Computed values

When Mn5Si3 (P63/mcm) is measured, the ordered moment is 2.3 μB (for Mn, the largest of the sites' moments). We ran MS2 on hexagonal Mn5Si3 [P63/mcm] and found that its density of states within about 0.4 eV of the Fermi level is 0.536 states/eV per atom, its spin polarisation near the Fermi level is -11.32 % and its largest spin moment on one atom is 3.108 μB. We ran DFT-PBE on P_{Mo} in tetragonal MoSiC2 [P-4m2] (site fraction 1/8) and found that its density of states within about 0.4 eV of the Fermi level is 0.616 states/eV per atom. We ran DFT-PBE on V_{O}[0] (next to 2 Ir and 1 W) in orthorhombic IrWO5 (iridium tungsten oxide) [Amm2] (28 atoms/cell) and found that its density of states within about 0.4 eV of the Fermi level is 0.311 states/eV per atom. When Ga2Al2PSb3 [R3m] is calculated with DFT-PBEsol, the density of states within about 0.4 eV of the Fermi level is 0.055 states/eV per atom. We ran DFT (r2SCAN) on Au_{Ni} in tetragonal PdNi2 intermetallic [I4/mmm] (site fraction 1/18) and found that its density of states within about 0.4 eV of the Fermi level is 1.111 states/eV per atom, its spin polarisation near the Fermi level is -70.45 %, its net spin moment of the cell is 15.56 μB and its largest spin moment on one atom is 0.871 μB. We ran DFT (r2SCAN) on trigonal VSi3C4 [P3m1] and found that its density of states within about 0.4 eV of the Fermi level is 0.191 states/eV per atom, its spin polarisation near the Fermi level is 40.69 % and its largest spin moment on one atom is 0.802 μB. When Al substituting for Ge (4-fold site) in Ge2Si3C3Sn2 [P3m1] (25% Al) is calculated with DFT-PBEsol, the density of states within about 0.4 eV of the Fermi level is 0.121 states/eV per atom. When SrIrP [P213] is calculated with vdW-DF, the density of states within about 0.4 eV of the Fermi level is 0.245 states/eV per atom. When Cr_{Fe} (next to 6 Fe and 2 Mn) in trigonal MnFe5 intermetallic [P-3m1] (dopant: Cr, 20%) is calculated with r2SCAN+rVV10 (remark: doubtful), the density of states within about 0.4 eV of the Fermi level is 0.604 states/eV per atom, the spin polarisation near the Fermi level is -19.18 %, the net spin moment of the cell is 9.774 μB and the largest spin moment on one atom is 3.150 μB. When tetragonal FeAg intermetallic [P4/mmm] is calculated with DFT (r2SCAN), the density of states within about 0.4 eV of the Fermi level is 0.658 states/eV per atom, the spin polarisation near the Fermi level is -61.56 % and the largest spin moment on one atom is 3.043 μB. When beta-Sn [I41/amd] is calculated with WC, the density of states within about 0.4 eV of the Fermi level is 0.508 states/eV per atom. When rocksalt SiC is calculated with RPBE (remark: doubtful), the density of states within about 0.4 eV of the Fermi level is 0.149 states/eV per atom. When a neutral Hf-on-In antisite in Hf2InC MAX phase [P63/mmc] (32-atom cell) is calculated with DFT (r2SCAN), the density of states within about 0.4 eV of the Fermi level is 0.366 states/eV per atom. We ran DFT (r2SCAN) on rhombohedral ScS (scandium sulfide) [R-3m] (+3% biaxial strain in the (111) plane) and found that its density of states within about 0.4 eV of the Fermi level is 0.528 states/eV per atom. When NbMoN2 [P-3m1] is calculated with DFT-PBEsol, the density of states within about 0.4 eV of the Fermi level is 0.446 states/eV per atom. When As_{Ge} (site 1 of 3) in trigonal Si4Ge3Sn [P3m1] (site fraction 1/12) is calculated with DFT-PBEsol, the density of states within about 0.4 eV of the Fermi level is 0.181 states/eV per atom. We ran r2SCAN+rVV10 on hexagonal SnMoSe4 (tin molybdenum selenide) [P-6m2] and found that its density of states within about 0.4 eV of the Fermi level is 0.244 states/eV per atom. When Pt3CuAl4 [R3] is calculated with PW91 (remark: doubtful: the average over energy may be far from the value at the Fermi level itself, and can even change the other way), the density of states within about 0.4 eV of the Fermi level is 0.217 states/eV per atom. We ran DFT (LDA) on trigonal FeCoSi (iron cobalt silicide) [P-3m1] (biaxially strained by -1.2% in the ordered crystal's own (0001) plane) and found that its density of states within about 0.4 eV of the Fermi level is 0.700 states/eV per atom, its spin polarisation near the Fermi level is -19.01 % and its largest spin moment on one atom is 2.759 μB. When L11 PtCu is calculated with DFT (r2SCAN) (remark: doubtful), the density of states within about 0.4 eV of the Fermi level is 0.456 states/eV per atom. We ran DFT-PBEsol on Pt_{Ni} in tetragonal Co2NiAl intermetallic [I4/mmm] (site fraction 1/8) and found that its density of states within about 0.4 eV of the Fermi level is 1.174 states/eV per atom, its spin polarisation near the Fermi level is -52.65 % and its largest spin moment on one atom is 1.151 μB. We ran DFT-PBE on Ta_{Nb}[0] in cubic Ta3Nb intermetallic [Fm-3m] (32 atoms/cell) and found that its density of states within about 0.4 eV of the Fermi level is 1.282 states/eV per atom. When tetragonal VTaC2 (vanadium tantalum carbide) [P4/mmm] is calculated with DFT-PBEsol, the density of states within about 0.4 eV of the Fermi level is 0.519 states/eV per atom. We ran LAK on trigonal TaWSe2Te2 [P3m1] (+2% biaxial strain in the (0001) plane) (remark: doubtful) and found that its density of states within about 0.4 eV of the Fermi level is 0.374 states/eV per atom.